| Compound | Space group | System | experiment | Functional | Remark | Result |
|---|---|---|---|---|---|---|
| BiWO4F | P21/c | - | - | r²SCAN+rVV10 | - | volume 14.9 Å³/atom |
| TlBiS2 | R-3m | - | band gap 0.4 eV | HSE06 | - | calculated band gap 0.93 eV |
| Ti6CN5 | C2/m | - | - | r2SCAN | - | plasma energy in r2SCAN 5.37 eV; resistivity at 300 K of a square wire 8 nm wide in r2SCAN 31.0 μΩ cm; phonon-limited resistivity at 77 K by Ziman's formula in r2SCAN 1.16 μΩ cm; Drude lifetime of the electrons at 300 K 8.5 fs; rise of the phonon-limited resistivity with temperature at 300 K in r2SCAN 0.464 % per K; ratio of the highest to the lowest resistivity by direction in r2SCAN 1.60 |
| YThO2N | P3m1 | - | - | r2SCAN | - | shear modulus 53 GPa; Young's modulus 141 GPa |
| Ru3Pt3Ga10 | P-4n2 | - | - | r²SCAN, with independent particles | - | film's extinction coefficient k at 365 nm 2.69; film's refractive index n at 365 nm 3.43 |
| TaNb2O3 | P4/mmm | - | - | r2SCAN | - | density 9.20 g/cm³; energy above competing phases 5 meV/atom; cohesive energy 7.09 eV/atom; states at Fermi level 0.32 per eV per atom |
| K4Tl8La4SeS11 | Pm | - | - | a fit to the RPA's screening (on r²SCAN's bands) | - | inverse range of the screening 1.16 Å⁻¹ |
| Na7As | P4/mmm | - | - | r2SCAN | - | ratio of the second-greatest to the greatest of the three principal plasma energies 1; share of sunlight that a flat surface absorbs 48 %; transmittance of daylight through a film 10 nm thick 50 %; plasmonic quality −ε1/ε2 at 555 nm 0.50; reflectance at 555 nm 50 %; contrast of the reflectance between polarisations at 555 nm 16 points |
| Cu4Au7Ge | P4/mmm | - | - | r2SCAN | - | net magnetic moment 0.00 μB/atom |
| ThVN3(11-20) | R3c | - | - | r2SCAN | - | surface energy 1.39 J/m2 |
| Be3TeSe2 | Cc | - | - | r²SCAN+rVV10 | - | bulk modulus 73 GPa |
| Na2CrF4 | P21/c | - | - | r²SCAN+U | - | density 3.26 g/cm³; energy above competing phases 68 meV/atom |
| Li2LaGaSe4 | I-42m | - | - | HSE06 | - | formation energy -1.46 eV/atom |
| FeAlBP3O12 | P63 | - | - | r²SCAN+U | - | net magnetic moment 0.00 μB/atom |
| Os3Al3Ge2 | P4/mmm | - | - | r2SCAN | the magnetic order is undecided | largest atomic moment 0.64 μB; magnetisation 0.00 T; size of the spin polarisation at Fermi level 0.00 %; lead of parallel spins over the best other order -2.5 meV per magnetic atom |
| LiPdGa2 | Fm-3m | - | - | PBEsol | - | resistivity at 300 K of a square wire 8 nm wide 20.6 μΩ cm |
| C11b NbSi2 | I4/mmm | - | NbSi2 (P6222): shear modulus 153.2 GPa (single crystal, resonant ultrasound spectroscopy), Young's modulus 362.8 GPa (single crystal, resonant ultrasound spectroscopy) | r2SCAN | - | shear modulus 141 GPa; Young's modulus 335 GPa |
| Pt2ZrO4 | I41/a | - | - | r2SCAN | - | net magnetic moment 0.00 μB/atom |
| TiMo3N4 | Fmm2 | gap: HSE06, wavelength: 365, period: 100, width: 27, height: 150 | - | r²SCAN, with independent particles | - | film's refractive index n at 365 nm 4.01; film's extinction coefficient k at 365 nm 2.43 |
| ordered Hf0.5Zr0.5Cu(22-1) | Cm | - | - | r2SCAN | - | surface energy 1.79 J/m2 |
| Pt3Te4 | P-3m1 | - | Pt3Te4 (trigonal layered mitrofanovite, R-3m): band gap 0 eV (metallic, no gap) | r²SCAN+D4 | - | calculated band gap 0.00 eV |
| Zr3TiPt2N | Fd-3m | (331) surface | - | r2SCAN | - | surface energy 2.29 J/m2 |
| bixbyite Gd2O3 | - | temperature: 300 | - | Boltzmann equation in PET-OMat, on a structure that the potential relaxed and DFT didn't | - | mean width of the phonons, as a share of their frequency, at 300 K by the Boltzmann equation in a learned potential 1.96 %; share of the lattice thermal conductivity that is tunnelling between modes at 300 K by the Boltzmann equation in a learned potential 9.36 %; share of the heat-carrying phonons' scattering that is by four-phonon collisions at 300 K by the Boltzmann equation in a learned potential 3.2 %; free path beyond which half of the heat is carried at 300 K by the Boltzmann equation in a learned potential 124.8 nm |
| rutile HfO2 | - | temperature: 300, grain: 20 | HfO2 (phase not stated): thermal conductivity 1.67 W/(m K) (311 K) | r2SCAN | - | lattice thermal conductivity in its best direction at 300 K by the Boltzmann equation in r2SCAN 34.47 W/(m K); mean lattice thermal conductivity with one isotope of each element at 300 K by the Boltzmann equation in r2SCAN 26.54 W/(m K); share of the heat-carrying phonons' scattering that is by four-phonon collisions at 300 K by the Boltzmann equation in r2SCAN 5.3 %; free path beyond which half of the heat is carried at 300 K by the Boltzmann equation in r2SCAN 54.3 nm; lattice thermal conductivity along a at 300 K by the Boltzmann equation in r2SCAN 22.34 W/(m K); lattice thermal conductivity along b at 300 K by the Boltzmann equation in r2SCAN 22.34 W/(m K) |
| GaHSe | P42/mmc | - | - | r2SCAN | - | calculated band gap 0.62 eV |
| Sc4HfN5 | I4/m | - | - | r2SCAN | - | phonon-limited resistivity at 300 K along the best direction in r2SCAN 10.66 μΩ cm; ratio of the highest to the lowest resistivity by direction in r2SCAN 1.05; phonon-limited resistivity at 77 K by Ziman's formula in r2SCAN 0.39 μΩ cm; rise of the phonon-limited resistivity with temperature at 300 K 0.538 % per K; Drude lifetime of the electrons at 300 K in r2SCAN 21.1 fs; plasma energy in r2SCAN 4.59 eV |
| K2AgAuTe2 | C2/m | - | - | r2SCAN | - | bulk modulus 15 GPa |
| YbW4C4(121) | I4/m | - | - | r2SCAN | - | work function 4.61 eV |
| hauerite (MnS2) | Pa-3 | - | formation enthalpy -223.8 kJ/mol (hauserite, 298.15 K) | r2SCAN | - | formation energy -0.72 eV/atom |
| YAlN2 | P3121 | - | - | r2SCAN | - | electronic permittivity 5.62; lowest optical vibration at Γ 100 cm⁻¹; highest vibration at Γ, with the longitudinal shift 890 cm⁻¹; mean frequency of the polar vibrations 202 cm⁻¹ |
| Te8S(001) | C2 | - | - | r2SCAN | - | surface energy 0.15 J/m2 |
| K3Ba4Sb3O | Cmcm | - | - | r2SCAN | - | volume 38.4 Å³/atom |